Calculations on TaNb2Mo3 [I4/mmm, #139] (ordered I4/mmm structure with 67% unlike-atom pairs) with PET-OMat-S (machine-learned potential) yield a bulk elastic modulus of 215 GPa.

Calculations on YSb2 [P4/nmm, #129] with AM05 (remark: doubtful: it includes the strain energy of another functional's geometry) yield a formation energy from the elements of -0.7 eV per atom.

Calculations on stannite Cu2ZnGeSe4 [I-42m, #121] (+2% biaxial strain in (100), no Poisson relaxation) with SevenNet-0+D3(BJ) (machine-learned potential) yield a strain energy of 7.216 meV/atom and an average in-plane normal stress (+ tensile, − compressive) of 2.545 GPa.

In the lab, C52H32N6 (P-1) at ambient pressure shows a volume of 10.63 Å³/atom (295 K, diffraction). With r2SCAN+D3(BJ), we obtain for C52H32N6 [P-1, #2] (under an applied pressure of 0.5 GPa) (remark: doubtful: the cell isn't fully relaxed) a cell volume per atom of 10 Å^3/atom.

Calculations on Pd4CuAgSn2 [P4/nmm, #129] (under an applied pressure of 16 GPa) with WC yield an electronic DOS in a window of about ±0.4 eV centered on the Fermi energy of 0.368 states/eV per atom.

With DFT-r2SCAN, we obtain for Ba2MnWO6 [Fm-3m, #225] (under an applied pressure of 10 GPa) (remark: doubtful) a calculated energy gap of 0.4 eV.

With optPBE-vdW, we obtain for AgCuHgGeTe4 [I-4] (+0.8% uniaxial strain along [110]) a cell volume per atom of 32 Å^3/atom.

Calculations on Ni2BiSbO8 [Imm2, #44] with DFT-PBEsol yield a cell volume per atom of 11 Å^3/atom.

With PET-OMAD-S (machine-learned potential), we obtain for InAl2P2Sb [Cm, #8] a lowest ω_opt(Γ) (< 0 if imaginary) of 63.46 cm^-1.

With BEEF-vdW, we obtain for PtFe6Ni7 [P4/mmm, #123] (under an applied pressure of 4.5 GPa) a spin polarization ratio near the Fermi energy of -47.85 % and a largest atomic spin magnetic moment of 2.672 μB.

With SCAN, we obtain for SrNiCuAu [Pm] an electronic DOS in a window of about ±0.2 eV centered on the Fermi energy of 0.467 states/eV per atom.

Measurements on ZnSiO3 (high-pressure P21/c clinopyroxene) find a bulk modulus of 68 GPa (K0 of high-pressure phase). With DFT-PBEsol, we obtain for ZnSiO3 [R3c] a bulk elastic modulus of 249 GPa.

Calculations on YScGaN3 [Imm2] with WC (remark: doubtful: it includes the strain energy of another functional's geometry) yield a formation energy from the elements of -1.5 eV per atom.

With rev-vdW-DF2, we obtain for α-GeS (remark: doubtful) an extinction coefficient κ (λ = 589 nm) of 1.084.

With DFT-PBEsol, we obtain for TiSiC2 [P63mc, #186] (+0.75% uniaxial strain parallel to [11-20]) (remark: doubtful) a harmonic mean of the directional hole effective masses of 1.534 m_0.

With DFT (LDA), we obtain for Co2LiSi [Fm-3m, #225] a bulk elastic modulus of 207 GPa.

With DFT-HSE06, we obtain for KNiCl3 [Pm-3m, #221] (remark: not the ground state; doubtful) a formation energy from the elements of -1.2 eV per atom.

Calculations on Co2CuAl [P4/mmm] with DFT-PBEsol yield a formation energy from the elements of -0.2 eV per atom.

As measured, C4H6O2S2 (P-1) has a volume of 10.92 Å³/atom (153 K, diffraction). Calculations on C4H6O2S2 [P-1, #2] with rVV10 yield a cell volume per atom of 10 Å^3/atom.

With MACE-MPA-0 (machine-learned potential), we obtain for Nb7Co [Pm-3, #200] a lowest ω_opt(Γ) (< 0 if imaginary) of 111.7 cm^-1.

With HSE06@PBE, we obtain for ordered In0.5Ga0.5S0.5Se0.5 [Pmn21, #31] (under biaxial strain of -1% in the (001) plane) a calculated energy gap of 2.1 eV.

With OFR2, we obtain for Ta2TiSi2C5 [P3m1] (P3m1 order with 20% unlike pairs) an electronic DOS in a window of about ±0.4 eV centered on the Fermi energy of 0.330 states/eV per atom.

Calculations on ordered Rb0.5K0.5PbP [P3m1, #156] (with the lattice vectors of RbKPb2As2) with DFT-PBEsol yield a calculated energy gap of 0.6 eV.

As measured, MgGeO3 (phase not stated) has a formation enthalpy of -1208.3 kJ/mol (298 K). Calculations on CaIrO3-type MgGeO3 with TM yield a formation energy from the elements of -2.2 eV per atom.

With DFT-HSE06, we obtain for La4GeAsTe2 [P2/m, #10] a formation energy from the elements of -1.7 eV per atom.

Calculations on Nb3VAu2 [P-1, #2] with DFT-HSE06 yield an electronic DOS in a window of about ±0.4 eV centered on the Fermi energy of 0.516 states/eV per atom.

With MACE-MPA-0 (machine-learned potential), we obtain for V4N [Pm-3m] (+0.5% biaxial strain in the (110) plane) a strain energy of 0.284 meV/atom and an average in-plane normal stress (+ tensile, − compressive) of 0.736 GPa.

With PET-MAD-S 1.6 (machine-learned potential), we obtain for Ni5Si [P-62m, #189] (+2.25% uniaxial strain parallel to [11-20]) a strain energy of 3.512 meV/atom and a σ_uniaxial (tensile > 0) of 4.783 GPa.

Calculations on InMnVBr6 [P312] with DFT-r2SCAN yield a calculated energy gap of 0.0 eV.

Calculations on AuAg2SnBi [P3m1, #156] with SCAN+rVV10 (remark: doubtful: it includes the strain energy of another functional's geometry) yield a formation energy from the elements of 0.2 eV per atom.

With DFT-HSE06, we obtain for IrNi5 [P-62m] (at 4 GPa) an electronic DOS in a window of about ±0.2 eV centered on the Fermi energy of 0.312 states/eV per atom, a spin polarization ratio near the Fermi energy of -25.69 % and a largest atomic spin magnetic moment of 1.022 μB.

With mBEEF, we obtain for spinel Ni2GeO4 a strong-absorption onset (α = 10 μm⁻¹) of 2.919 eV, a R(589 nm) of 15.11 %, a n at 589 nm of 2.272, an extinction coefficient κ (λ = 589 nm) of 0.000, a n at 193 nm of 1.742 and an extinction coefficient κ (λ = 193 nm) of 1.132.